Calculated properties

rock-salt LaTe (Fm-3m) | PBE | volume: 34.1 Å³/atom [measured: volume = 32.91 Å³/atom (diffraction)]
Y$_2$ScInN$_4$ (I4/mmm, tetragonal), under biaxial strain of +1% in the (110) plane | PBE | lowest optical phonon at the zone centre (negative if imaginary): 73.63 cm⁻¹
marcasite-type RuAs2 (Pnnm), at 16 GPa | PBE | lowest optical phonon at the zone centre (negative if imaginary): 131.6 cm⁻¹
hexagonal close-packed Os, under biaxial strain of +3% in the (11$\bar{2}$0) plane | SevenNet-l3i5 (machine-learned potential) | volume: 14.8 Å³/atom [measured: unstrained Os (P63/mmc): volume = 13.99 Å³/atom (diffraction)]